Calculations on SrTiO3 [P4mm] with CHGNet 0.3.0 (machine-learned potential) (remark: without LO-TO splitting) yield a highest-frequency Γ mode without LO–TO splitting of 533 cm⁻¹. In experiments on SrTiO3 (cubic perovskite, Pm-3m), the highest zone-centre phonon is 546.1 cm⁻¹ (single crystal, 300 K, FTIR reflectivity).
Calculations on GaInN₂ [P3m1] (P3m1 ordered phase, 38% dissimilar pairs) with mBJ yield a theoretical band gap of 1.3 eV. In the lab, In0.5Ga0.5N (alloy, wurtzite, P63mc) shows a band gap of 1.75 eV (film, 295 K, optical absorption).
Calculations on GeSi₃ [Cm] (+1.5% uniaxial deformation along [100]) with GGA-PBEsol yield an atomic volume of 21 A^3/atom.
With GGA-PBE, we obtain for O₆SbSn₂Ta [Pmm2] a mean density of states in a window of roughly ±0.2 eV centred on EF of 0.226 states/eV per atom.
Calculations on CsI₆RbTe [F-43m] (uniaxially strained by +4.5% along [001], zero transverse strain) with DFT-LDA yield an electron effective mass of 0.22 m₀.
Calculations on CsCl-type MgSc with GGA-PBEsol (remark: without LO-TO splitting) yield a highest-frequency Γ mode without LO–TO splitting of 265 cm⁻¹.
Calculations on Br₂LiO₈Rb [R3m] with PBE+D3(BJ) (remark: doubtful) yield a hole effective mass mh* harmonically averaged over directions of 4.308 m₀.
Calculations on PbMg2SeTe2 [Cm] with SevenNet-0 (machine-learned potential) yield a ΔEf of -0.8 eV per atom.
Calculations on VNi2AlO6 [R3] with MACE-MPA-0 (machine-learned potential) yield an incompressibility of 193 GPa.
Calculations on GeRu₄Si₃ [R3] with PET-OMat-S (machine-learned potential) yield a ΔEf of -0.5 eV per atom.
Calculations on CrN₂Ta [P3m1] with DFT-LDA yield a magnetization M of 0.3 μB/atom.
Calculations on Cd₂MgSSe₂ [P-3m1] (keeping the MgPb₂SSe₂ lattice) with PET-OMat-S (machine-learned potential) (remark: without LO-TO splitting) yield a highest-frequency Γ mode without LO–TO splitting of 209 cm⁻¹.